Calculated properties

ScIn2Al3N6 [P3m1] by PBEsol -> mean electron effective mass 0.22 m_e
orthorhombic Mn3Co3Al2N2 [Pmmm, no. 47] by MACE-MPA-0 (machine-learned potential) -> volume 10.7 Å³/atom
tetragonal K2PdH4 [I4/mmm, no. 139] by HSE06@PBE -> computed smallest direct gap 3.983 eV
hexagonal TiS [P-6m2, no. 187], -2% uniaxial deformation along [0001] by PBEsol -> lattice constant a 3.241 Å, lattice constant c 3.122 Å, density 4.672 g/cm³, mean distance to the nearest neighbour 2.437 Å, shortest distance from S to its first shell of neighbours 2.437 Å, longest distance from S to its first shell of neighbours 2.437 Å; vs experimental value: unstrained TiS (P-6m2): a = 3.287, c = 3.21 Å (powder); unstrained TiS (P63/mmc): density 4.46 g/cm³
orthorhombic MnRhPd4 [Pnma, no. 62] by PBE -> volume 14.8 Å³/atom
monoclinic Bi4PO4Cl [C2/m, no. 12] by SevenNet-l3i5 (machine-learned potential) -> volume 19.5 Å³/atom
Al, initial structure: fcc by revPBE+D3(BJ) -> density of states within about 0.2 eV of the Fermi level 0.387 states/eV per atom, mean Fermi velocity 14.21 10⁵ m/s, shear modulus (Hill average) 41.93 GPa, Young's modulus (Hill average) 109.5 GPa, elastic constant C11 140.8 GPa, elastic constant C12 70.08 GPa; vs experimental value: shear modulus 26 GPa (fcc), Young's modulus 71 GPa (face-centered cubic), C11 106.9 GPa (fcc, single crystal), C12 61 GPa (face-centred cubic, literature experiment)
zinc-blende AlP [F-43m, no. 216], (111) biaxial strain, ε = -1.6% by PBEsol -> mean electron effective mass 0.32 m_e
tetragonal MgTe3 [P-42_1m, no. 113] by PET-OMat-S (machine-learned potential) -> volume 35.5 Å³/atom
hexagonal HfTaN2 [P-6m2, no. 187] by LDA (remark: doubtful: it includes the strain energy of another functional's geometry) -> formation energy -1.82 eV/atom
tetragonal GeO2 [P4_2/mnm, no. 136], fixed TiO2 cell by PBE -> shear modulus (Hill average) 93.40 GPa, Young's modulus (Hill average) 218.4 GPa, elastic constant C11 152.1 GPa, elastic constant C12 32.17 GPa, elastic constant C13 99.37 GPa; vs experimental value: unstrained GeO2 (P42/mnm): C13 187.4 GPa (single crystal, ultrasonics); unstrained GeO2 (rutile structure, P42/mnm): C11 337.2 GPa (298 K), C12 188.2 GPa (298 K); unstrained GeO2 (tetragonal, P42/mnm): shear modulus 150 GPa (isotropic average), Young's modulus 378 GPa
orthorhombic Pb2SnTiO6 [Pmm2, no. 25], +2.25% shear deformation between [100] and [001] by PBEsol -> energy relative to the unstrained cell 0.967 meV/atom, shear stress 0.893 GPa